First-principles data

[PBEsol] platinum lead antimonide (Pt₆PbSb) (space group P4/mmm) (remark: doubtful: it includes the strain energy of another functional's geometry): formation energy per atom = -0.10 eV atom⁻¹
[PBE] intermetallic YZrFe₂Co₂ (space group Imm2): near-Fermi-level density of states (DOS, window half-width ≈ 0.2 eV) = 0.892 states/eV per atom, spin polarization near the Fermi level = -45.28 %, largest atomic spin magnetic moment = 2.052 Bohr magnetons
[PBE] zirconium tantalum carbide (ZrTa₂C₃) (space group C2/c): near-Fermi-level density of states (DOS, window half-width ≈ 0.4 eV) = 0.291 states/eV per atom, energy difference ΔE with respect to the Immm ordered configuration = 0.244 meV/atom
[BLYP] Ti3Si3N8 (space group P-6): electron effective mass = 1.26 mₑ
[SevenNet-0 (machine-learned potential)] K₂Au₂I₃Br₃ (space group Fmm2): volume = 38.4 Å3/atom
[SevenNet-0 (machine-learned potential)] ScZrC2 (space group R-3m): formation energy per atom = -0.64 eV atom⁻¹
[PET-OMat-S (machine-learned potential)] intermetallic Ti₂Sn (space group P6₃/mmc): volume = 18.4 Å3/atom [measured: volume = 17.81 Å³/atom (diffraction)]
[PBE+U] Hg2Fe2Nb2O9 (space group P-3c1): a = 5.262 angstrom, unit-cell parameter c = 17.66 angstrom
[B3LYP] marcasite-type iron diselenide (space group Pnnm): calculated band-gap energy = 1.94 eV [measured: band gap = 0.9 eV]
[PBEsol] CuZnO2 (space group P-4m2) (remark: doubtful: it includes the strain energy of another functional's geometry): formation energy per atom = -0.87 eV atom⁻¹
[r2SCAN] magnesium cadmium zinc sulfide (MgCdZn₂S₄) (space group Amm2), (010) in-plane biaxial strain of +3.6%: directionally averaged hole effective mass (harmonic mean) = 0.475 mₑ, energy relative to the unstrained structure = 20.32 meV/atom, average in-plane normal stress (+ tensile, − compressive) = 4.231 GPa
[PBE] rubidium niobium oxide (Rb₃NbO₈) (space group I4̄2m), (100) in-plane biaxial strain of -1%: electron effective mass = 2.25 mₑ
[r2SCAN] zirconium titanium niobium nitride (ZrTi₄Nb₃N₈) (space group R3m), at a pressure of 10 GPa: near-Fermi-level density of states (DOS, window half-width ≈ 0.4 eV) = 0.383 states/eV per atom
[PBEsol] HfC (hafnium(IV) carbide) (space group Fm3̄m), using the TaC cell parameters: K0 = 395 GPa [measured: unstrained HfC (Fm-3m): bulk modulus = 241 GPa (298 K)]
[PBE] barium calcium hafnium oxide (Ba₂CaHf₃O₉) (space group P4/mmm): a = 4.168 angstrom, unit-cell parameter c = 12.50 angstrom, density = 7.602 g/cc, average distance from each atom to its closest neighbor = 2.243 angstrom
[MACE-MPA-0 (machine-learned potential)] titanium cobalt germanide (TiCoGe) (space group P6̄2m): volume = 13.8 Å3/atom
[CHGNet 0.3.0 (machine-learned potential)] V₂W₃C₂N₃ (space group Pm), (001) in-plane biaxial strain of -3%: energy relative to the unstrained structure = 19.93 meV/atom, average in-plane normal stress (+ tensile, − compressive) = -11.02 GPa
[LDA] lead tin oxide (PbSnO₂) (space group P4mm): volume = 17.5 Å3/atom
[PBE] Sr₂NCl (strontium nitride chloride) (space group R3̄m), under biaxial strain of -4.5% in the (0001) plane, other dimensions fixed: average distance from each atom to its closest neighbor = 2.685 angstrom, shortest N–neighbor distance in the first coordination shell = 2.555 angstrom, longest N bond length in the first coordination shell = 2.555 angstrom
[PBE] Na₄Ag₂SbAs (space group Amm2): formation energy per atom = -0.38 eV atom⁻¹
[CHGNet 0.3.0 (machine-learned potential)] Ba2VCrO6 (space group P4/mmm): c44 = 77.25 GPa, Poisson's ratio (Voigt–Reuss–Hill average) = 0.287, longitudinal sound velocity vl (polycrystalline) = 5.965 km/s, isotropic aggregate VS = 3.258 km/s, Debye temperature derived from elastic moduli = 461.2 K
[PBEsol+D3] gray selenium (Se), (0001) in-plane biaxial strain of -0.8%: energy relative to the unstrained structure = 0.509 meV/atom, average in-plane normal stress (+ tensile, − compressive) = -0.465 GPa
[optB88-vdW] Ge₂Sn (space group I4/mmm): near-Fermi-level density of states (DOS, window half-width ≈ 0.2 eV) = 0.589 states/eV per atom
[PBE] scandium gallium aluminum nitride (ScGa₂AlN₄) (space group P4̄2m): electron effective mass = 0.26 mₑ
[LDA] niobium tungsten titanium oxide (Nb₂WTiO₈) (space group Pm), (001) in-plane biaxial strain of +1.6%: near-Fermi-level density of states (DOS, window half-width ≈ 0.4 eV) = 0.496 states/eV per atom
[r2SCAN] Sb2OS2, sheet, +4.8% uniaxial strain in its plane, at right angles to a shortest lattice vector: a = 4.035 angstrom, unit cell dimension b = 10.71 angstrom, average distance from each atom to its closest neighbor = 2.276 angstrom, thickness t measured between outermost atomic centres = 2.915 angstrom, shortest S–neighbor distance in the first coordination shell = 2.414 angstrom, longest S bond length in the first coordination shell = 2.737 angstrom
[PBEsol] indium aluminum selenide (InAlSe₃) (space group R3̄), using the InAlS₃ cell parameters: average distance from each atom to its closest neighbor = 2.430 angstrom, ⟨d⟩ from the Se site to its 4 NNs = 2.533 angstrom
[PBE] Ni (nickel): volume = 10.9 Å3/atom [measured: volume = 10.94 Å³/atom (293 K, diffraction)]
[WC] B1 potassium bromide: formation energy per atom = -1.85 eV atom⁻¹ [measured: formation enthalpy = -93.7 kcal/mol, or -2.03 eV/atom (NaCl type, 298 K)]
[PBE0@PBE] LaLuO₂S (space group P3m1), (0001) in-plane biaxial strain of -1.5%: calculated direct band gap = 5.051 eV
[HSE06@PBE] K₄Li₂AsP (space group Amm2), (001) in-plane biaxial strain of +1.5%: calculated direct band gap = 1.563 eV
[PBEsol] dhcp gold, -1.5% [0001] uniaxial strain: avg. transverse strain εT = 0.672 %